First-principles data

Crystal	Space group	System	measured	Method	Remark	Result
Hg₂MgZn₃Se₆	P1	ordering with P1 symmetry, 50% of pairs unlike	-	DFT (PBE)	-	calculated band gap Eg 0.56 eV
Zn2SbAsO7	C2/m	-	-	HSE06 hybrid DFT	-	calculated band gap Eg 3.10 eV
InAl₂As₃	P3m1	-	-	DFT (PBE)	-	bulk modulus 61 GPa
K₃PCl₆	Fm3̄m	-	-	r2SCAN meta-GGA	-	calculated band gap Eg 3.24 eV
rutile GeO2	P42/mnm	+1% uniaxial strain along [001]	unstrained GeO2 (rutile, P42/mnm): band gap 4.68 eV	GW (G0W0@PBE)	-	calculated band gap Eg 3.17 eV
Co₄NiSi₁₀	C2/m	-	-	DFT (PBE)	-	E_form -0.47 eV atom⁻¹
CdZn₄Se₅	I4̄m2	applied [110]–[001] shear of +0.75%	Cd0.2Zn0.8Se (alloy, zincblende, F-43m): band gap 2.37 eV (film, 300 K, spectroscopic ellipsometry)	DFT (PBEsol)	-	calculated minimum vertical band gap 0.988 eV
tin monoxide (SnO)	-	2D sheet, biaxial strain ε∥ = +6%	-	DFT (PBE)	-	average nearest-neighbour interatomic distance 2.316 Å; vertical height h between the lowest and highest atoms 2.193 Å; minimum first-shell distance around O 2.316 Å; maximum first-shell O–neighbour separation r_max 2.316 Å
1T-nickel ditelluride	P3̄m1	-	-	r²SCAN+rVV10	-	DOS near EF (about ±0.2 eV) 0.510 states/eV per atom; mean magnitude of the group velocity on the Fermi surface 5.817 10⁵ m/s
lanthanum (La)	Im3̄m	-	density 5.98 g/cm³ (bcc, high-temperature phase), a = 4.26 Å (γ, bcc, above 865 C)	r2SCAN meta-GGA	-	ρ_calc 5.984 g/cc; average nearest-neighbour interatomic distance 3.686 Å; a-axis length 4.256 Å; minimum nearest-neighbour distance for La 3.686 Å
SiGe	C2/m	biaxial ε∥ = -0.75%, (100) plane	Si0.5Ge0.5 (alloy, amorphous): optical gap 1.45 eV (film, hydrogenated a-Si,Ge:H, about 50 at.% Ge, glow discharge, Tauc plot)	DFT (PBE)	-	calculated band gap Eg 0.45 eV
Ba3PbHf2O9	P4/mmm	-	-	DFT (PBEsol)	-	stiffness matrix element C13 78.16 GPa; stiffness matrix element C33 294.8 GPa; stiffness matrix element C44 79.48 GPa
InGaBN₃	I4mm	-	-	r2SCAN meta-GGA	-	V/N 10.2 A^3/atom
LiFeO2	P63mc	-	-	rigid-ion Morse (force field)	not the ground state	V/N 8.6 A^3/atom
PtSi	Pm-3m	on the lattice of CoSi	-	DFT (PBE)	-	DOS near EF (about ±0.2 eV) 0.221 states/eV per atom; mean magnitude of the group velocity on the Fermi surface 11.82 10⁵ m/s; Hill-averaged shear modulus GH 76.42 GPa; Hill Young's modulus EH 220.9 GPa; stiffness matrix element C11 684.0 GPa; stiffness matrix element C12 671.5 GPa
MgCd2HgTe4	Pm	-2.25% uniaxial strain along [010], other dimensions held	-	HSE06@PBE	-	calculated band gap Eg 1.43 eV
V₂Se₃Te	-	2D sheet, biaxial strain ε∥ = +1.2%	-	DFT (PBE)	-	maximum spin magnetic moment on a single atom 0.987 μB; strain energy Es 2.911 meV/atom; average in-plane stress σ2D (+ tensile, − compressive) 1.168 N/m
MoRe₃	I4/mmm	-	-	revPBE	doubtful: it includes the strain energy of another functional's geometry	E − E(Pmm2) -5.88 meV/atom
Mo₂SSe₃	-	2D sheet, uniaxially strained by +3% along a shortest lattice vector	-	DFT (PBEsol)	-	a-axis length 3.331 Å; length of lattice vector b 5.558 Å; average nearest-neighbour interatomic distance 2.449 Å; vertical height h between the lowest and highest atoms 3.352 Å; minimum first-shell distance around S 2.381 Å; maximum first-shell S–neighbour separation r_max 2.412 Å
SrTiO3	Amm2	on the lattice of BaTiO3	unstrained SrTiO3 (cubic perovskite, Pm-3m): highest zone-centre phonon 544 cm⁻¹ (single crystal, 300 K, infrared ellipsometry)	DFT (PBEsol)	without LO-TO splitting	maximum zone-center phonon frequency (no LO-TO splitting) 549 cm-1
titanium orthosilicate (TiSiO₄)	Cmmm	biaxial ε∥ = +1.6%, (010) plane	-	rigid-ion Morse (force field)	-	V/N 9.6 A^3/atom
Pb₆SeTe₅	P2/m	applied [100]–[001] shear of +4.5%	-	DFT (PBE)	-	directionally averaged hole effective mass (harmonic mean) 0.115 mₑ; strain energy Es 8.811 meV/atom; shearing stress 1.845 GPa
fluorite-type silica	-	-	SiO2 (amorphous, silica glass): static permittivity 3.8 (298 K)	DFT (PBE)	-	static dielectric constant 46.9
CaPb2TeO6	Fm-3m	-	CaPb2TeO6 (monoclinic): density 7.888 g/cm³ (X-ray density)	DFT (PBE)	-	ρ_calc 7.706 g/cc; average nearest-neighbour interatomic distance 2.168 Å; a-axis length 8.361 Å; ⟨dNN⟩ (Ca site, 6-fold coordination) 2.251 Å
MoP2	C2/m	-	-	PET-OMAD-S (machine-learned potential)	-	V/N 14.3 A^3/atom
Ga4Al4P7As	P3m1	-1% uniaxial strain along [0001]	-	DFT (PBEsol)	-	V/N 20.5 A^3/atom
14H-SiC	P3m1	+3% biaxial strain in the (0001) plane, other dimensions held	-	PET-OMat-S (machine-learned potential)	-	strain energy Es 31.43 meV/atom; average of the two in-plane principal stresses (tension taken as positive) 14.90 GPa
AuInCr₄S₈	F4̄3m	antiferromagnetic order between adjacent (001) planes	-	r2SCAN meta-GGA	-	calculated minimum vertical band gap 0.989 eV
Mo₂SSe₂Te	P3m1	biaxial ε∥ = -0.75%, (0001) plane	-	PET-MAD-S 1.6+D3(BJ) (machine-learned potential)	-	V/N 20.8 A^3/atom
rubidium fluoride (RbF)	F4̄3m	-	RbF (Fm-3m): shear modulus 12.7 GPa; RbF (NaCl structure, Fm-3m): Young's modulus 33.35 GPa (polycrystal, 298 K, Voigt-Reuss-Hill average of single-crystal constants, from single-crystal elastic constants); RbF (rock salt, Fm-3m): Poisson's ratio 0.299 (295 K, Hill average of single-crystal constants, ultrasonic pulse)	r2SCAN meta-GGA	-	Hill-averaged shear modulus GH 1.89 GPa; Hill Young's modulus EH 5.48 GPa; total energy with respect to the NaCl-type structure 121.6 meV/atom; ν (Hill average) 0.454
SiSn	P63mc	-	-	HSEsol	-	calculated band gap Eg 0.71 eV
Zr₂S₃Se	-	2D sheet	-	PET-MAD-S 1.6 (machine-learned potential)	-	E_form -1.75 eV atom⁻¹